DFT results

When Sr7Pd8AuF48 [P-1] is calculated with r2SCAN meta-GGA, the formation energy is -2.4 eV per atom. We ran r2SCAN+rVV10 on SnMg22Te24 [P-42m, #111] and found that its formation energy is -1.0 eV per atom. We ran r2SCAN+D4 on BiGeSe2I [C2/m] and found that its formation energy is -0.3 eV per atom. We ran vdW-DF3-opt2 on Tl2Ge5S6 [P21/c] and found that its formation energy is -0.3 eV per atom. When Cs2WS4 [Pnma] is calculated with HSE06+D3, the formation energy is -1.1 eV per atom. When Ir9Rh14Tb8Ba4 [P2/m, #10] is calculated with r2SCAN meta-GGA, the formation energy is -0.6 eV per atom. When wurtzite MgTe [P6_3mc, #186] is calculated with r2SCAN meta-GGA, the formation energy is -1.1 eV per atom. Experiment gives MgTe (P63mc) a formation enthalpy of -208 kJ/mol (powder, tabulated experimental enthalpy). We ran HSE06 hybrid DFT on TaMg2La2Sr2SbO12 [R3, #146] and found that its formation energy is -2.9 eV per atom. When ZrTi2N3 [P3112] is calculated with r2SCAN meta-GGA, the formation energy is -1.9 eV per atom. We ran HSEsol on Sr2LiSiH [P6_3/mmc, #194] and found that its formation energy is -0.4 eV per atom. When Co3CuTe6 [P-31m, #162] is calculated with r2SCAN+rVV10, the formation energy is -0.1 eV per atom. We ran r2SCAN meta-GGA on YRbSiS4 [P2_1, #4] and found that its formation energy is -1.7 eV per atom. When double perovskite InNaCs2Cl6 is calculated with r2SCAN+rVV10, the formation energy is -2.0 eV per atom. When GaMg2NaTe4 [C2/m, #12] is calculated with r2SCAN+rVV10, the formation energy is -0.8 eV per atom. When LuBa26O26N [Fm-3m, #225] is calculated with r2SCAN0, the formation energy is -2.7 eV per atom. When Ga12SrO19 [P6_3mc, #186] is calculated with HSE06 hybrid DFT, the formation energy is -2.0 eV per atom. We ran r2SCAN+rVV10 on MgCaCl4 [I4_1/a, #88] and found that its formation energy is -2.5 eV per atom. When Sr4Nd4Ga3AlO16 [C2] is calculated with rev-vdW-DF2, the formation energy is -3.0 eV per atom. When AgIr2P2Cl [I4/mmm, #139] is calculated with DFT (PBEsol), the formation energy is -0.4 eV per atom. When Bi2Te3 [R-3m] is calculated with HSE06+D3, the formation energy is -0.3 eV per atom. As measured, Bi2Te3 (R-3m) has a formation enthalpy of -77.4 kJ/mol (298 K). When Al2GaFeMn2 [Amm2, #38] is calculated with r2SCAN meta-GGA, the formation energy is -0.3 eV per atom. We ran HSE06 hybrid DFT on YCu2ScTe2Se2 [P21/m] and found that its formation energy is -1.2 eV per atom. We ran HSEsol on Hg3TeS2 [Cc, #9] and found that its formation energy is -0.2 eV per atom. When Ti3Bi4O12 [I-43d, #220] is calculated with r2SCAN meta-GGA, the formation energy is -2.3 eV per atom.